Calculated properties

At the r2SCAN meta-GGA level, Y12Ni6In in #204 shows a mean atomic volume of 24.3 Å3/atom.
At the HSEsol level, KCdAs in #187 shows a mean atomic volume of 29.7 Å3/atom.
At the r²SCAN+U level, Rb3FeO4 in Fmm2 shows a mean atomic volume of 19.6 Å3/atom.
At the r2SCAN meta-GGA level, RbCr3O6 in C2/m shows a mean atomic volume of 12.1 Å3/atom.
According to r²SCAN+rVV10, Zr2N2Te in #194 has a mean atomic volume of 16.6 Å3/atom.
At the HSE06 hybrid DFT level, AgLaOS in #129 shows a mean atomic volume of 18.8 Å3/atom. When it is measured, the volume is 18.53 Å³/atom (diffraction).
At the r²SCAN+rVV10 level, Na2Ba2OTe2 in #49 shows a mean atomic volume of 32.1 Å3/atom.
At the r2SCAN meta-GGA level, B3PS3 in #20 shows a mean atomic volume of 13.3 Å3/atom.
According to r²SCAN+D4, LiH2PO4·H2O in #4 has a mean atomic volume of 8.8 Å3/atom.
According to r²SCAN+U, MgFe3O2(PO4)2 in #14 has a mean atomic volume of 11.1 Å3/atom.
According to r2SCAN meta-GGA, NbAlB in #63 has a mean atomic volume of 12.6 Å3/atom.
At the r²SCAN+U level, LiV3O4 in I4/mmm shows a mean atomic volume of 9.3 Å3/atom.
According to r²SCAN+D4, NbS2Cl2 in #12 has a mean atomic volume of 22.0 Å3/atom. Experimentally, it has a volume of 21.90 Å³/atom (diffraction).
According to DFT (PBE), Ta3V2Ru5 in #10 has a mean atomic volume of 15.2 Å3/atom.
At the r2SCAN meta-GGA level, Y2Fe9S8 in C2/m shows a mean atomic volume of 16.6 Å3/atom.
According to r²SCAN+U, Co3ScSnO8 in R-3m (no spin) has a mean atomic volume of 11.0 Å3/atom.
According to r²SCAN+rVV10, Li2ReBr6 in #162 has a mean atomic volume of 25.6 Å3/atom.
At the vdW-DF-cx level, NbHSe2 in #194 shows a mean atomic volume of 16.6 Å3/atom.
According to r2SCAN meta-GGA, silver(I) perrhenate (AgReO4) in #88 has a mean atomic volume of 13.9 Å3/atom. When it is measured, the volume is 14.18 Å³/atom (297 K, diffraction).
At the r2SCAN meta-GGA level, MnFeGe4 in P4/nbm shows a mean atomic volume of 14.9 Å3/atom.
According to r2SCAN meta-GGA, Hf2NiOs in #225 has a mean atomic volume of 16.6 Å3/atom.
At the DFT (PBE) level, SmInF6 in Imma shows a mean atomic volume of 25.5 Å3/atom.
According to r2SCAN meta-GGA, CaMgRhH5 in #44 has a mean atomic volume of 10.3 Å3/atom.
At the PBE0 level, Hf2SiO6 in I-42m shows a mean atomic volume of 11.2 Å3/atom.